Q: What does CAM-B3LYP give for Hf2PtNiGe2 in R3m?
A: The bulk modulus B_0 is 164 GPa.

Task: estimate the HSEsol result for GeSi₂ in P3m1, no. 156 (uniaxial strain ∥ [0001]: +2.4%).
Answer: calculated E_g 0.96 eV

Q: What does r2SCAN+rVV10 give for Ir₂Hf in Cmmm, no. 65?
A: The cell volume per atom is 15.8 A^3/atom.

Task: estimate the DFT-PBEsol result for Sc₂YLi₃S₃Te₃ in P31m, no. 157 (+1.6% (101̄0) biaxial strain, out-of-plane dimension fixed).
Answer: calculated E_g (direct) 1.423 eV

Q: What does SevenNet-l3i5 (machine-learned potential) give for SnGe3 in R-3m (+3% uniaxial strain along [11-20])?
A: The E_strained − E_unstrained is 3.616 meV/atom and the uniaxial stress (+ tensile, − compressive) is 1.450 GPa.

Task: estimate the PET-OMAD-S (machine-learned potential) result for Ga₂In₂PAs₃ in R3m, no. 160 ((101̄0)-plane biaxial strain: +2%).
Answer: lowest optical phonon frequency at Γ (imaginary shown as negative) 36.61 cm⁻¹

Q: What does DFT-r2SCAN give for ordered Rb₁.₅Na₁.₅As in R3̄m, no. 166?
A: The cell volume per atom is 37.5 A^3/atom.

Q: What does r2SCAN+D3(BJ) give for InAl7N5AsP2 in Pm?
A: The cell volume per atom is 14.3 A^3/atom.

Task: estimate the DFT-r2SCAN result for GaMoNbTi in P4mm, no. 99.
Answer: cell parameter a 3.276 angstrom, unit-cell parameter c 6.016 angstrom, crystallographic density D_x 7.880 g/cm3 and mean nearest-neighbour distance 2.745 angstrom

Q: What does DFT-r2SCAN give for Pd₃NbMg₂ in P4/mmm, no. 123?
A: The cell volume per atom is 15.8 A^3/atom.

Q: What does mBEEF give for Rb2RuClBr5 in I4mm (remark: doubtful: the cell isn't fully relaxed)?
A: The formation enthalpy is -1.26 eV per atom.

Task: estimate the DFT-PBEsol result for Au₃CsSe₂ in P3̄m1, no. 164.
Answer: cell volume per atom 29.6 A^3/atom
Measurements on it find a volume of 29.64 Å³/atom (diffraction).

Task: estimate the HSEsol result for zinc-blende AlN (uniaxial strain ∥ [110]: -1%).
Answer: cell volume per atom 10.2 A^3/atom
Measurements on unstrained AlN (P63mc) find a volume of 10.43 Å³/atom (diffraction).

Q: What does DFT (LDA) give for Mg3CdHg2Se2Te4 in P1 (remark: doubtful: it includes the strain energy of another functional's geometry)?
A: The alloy formation enthalpy from the Cm parent compounds Cd₂HgSeTe₂ and Mg₂HgSeTe₂ is -4.020 meV/atom.

Task: estimate the optB86b-vdW result for AlPt in C2/m, no. 12 (remark: doubtful: it includes the strain energy of another functional's geometry).
Answer: total energy with respect to the P213 structure 66.04 meV/atom

Task: estimate the r2SCAN+D3(BJ)-ATM+SOC result for HfSeTe in P3m1, no. 156 (3 GPa).
Answer: N(E) within ~0.2 eV of E_F 0.207 states/eV per atom

Task: estimate the DFT-HSE06 result for SnGe4C in I-4m2 (at 3 GPa) (remark: without LO-TO splitting).
Answer: highest Γ-point phonon frequency 533 cm⁻¹

Task: estimate the DFT (LDA) result for Ru₄Sr₂Si₂AsP in Amm2, no. 38.
Answer: cell volume per atom 17.4 A^3/atom

Q: What does DFT-r2SCAN give for LaSbO₄ in Cmmm, no. 65?
A: The harmonic mean of the directional hole effective masses is 1.073 m_0.

Task: estimate the DFT-r2SCAN result for InAl₃As₃Bi in P3m1, no. 156.
Answer: formation enthalpy -0.35 eV per atom

Q: What does AM05 give for RhLiF₄ in Cmmm, no. 65 (uniaxial strain ∥ [010]: +2.4%)?
A: The calculated E_g is 1.00 eV.

Task: estimate the MS0 result for CsNaH2I4 in I422.
Answer: harmonic mean of the directional hole effective masses 0.917 m_0

Task: estimate the DFT-HSE06 result for Zr₃Sc in P6̄m2, no. 187.
Answer: c13 50.93 GPa, c33 141.0 GPa, c44 46.78 GPa, Poisson's ratio (Voigt–Reuss–Hill average) 0.256, longitudinal acoustic velocity (polycrystalline average) 5.216 km s⁻¹ and transverse acoustic velocity v_T in polycrystalline form 2.986 km s⁻¹

Q: What does PET-OMat-S (machine-learned potential) give for ordered GaAs₀.₅Sb₀.₅ in Cm, no. 8 (uniaxial strain ∥ [100]: -1.5%)?
A: The lowest optical phonon frequency at Γ (imaginary shown as negative) is 44.05 cm⁻¹.

Q: What does DFT-r2SCAN give for Zn₂CdSTe₂ in I4̄m2, no. 119 (uniaxial strain ∥ [001]: -3%)?
A: The E_strained − E_unstrained is 2.828 meV/atom and the uniaxial stress (+ tensile, − compressive) is -1.062 GPa.

Task: estimate the rMS-RPBEl result for RuO₂ in P4₂/mnm, no. 136.
Answer: calculated E_g 0.00 eV
In the lab, it shows a band gap of 0 eV (a metal, no gap).

Q: What does DFT-PBEsol give for AuNi₂MgN in P4/mmm, no. 123?
A: The cell volume per atom is 11.9 A^3/atom.

Task: estimate the DFT-r2SCAN result for AuBa in R3̄m, no. 166.
Answer: phonon resistivity ρ_ph perpendicular to c at room temperature 31.59 μΩ·cm, phonon contribution to the c-axis resistivity at room temperature 32.56 μΩ·cm, λ_ep 0.187 and mean free path l_e of conduction electrons at room temperature 11.34 nm

Task: estimate the r2SCAN+rVV10 result for AgRh₂Sc₃ in P4/mmm, no. 123.
Answer: formation enthalpy -0.81 eV per atom

Task: estimate the RS-DDH+SOC result for Hf3Pt2SSe9 in P3m1 (+1% uniaxial strain along [1-100], other dimensions held).
Answer: calculated E_g 0.59 eV

Task: estimate the PET-OMat-S (machine-learned potential) result for Zn₂NaKP₂ in P3̄m1, no. 164 (remark: without LO-TO splitting).
Answer: highest Γ-point phonon frequency 315 cm⁻¹

Q: What does SevenNet-0 (machine-learned potential) give for Co₂MnCrTa₂ in C2/m, no. 12?
A: The cell volume per atom is 13.1 A^3/atom.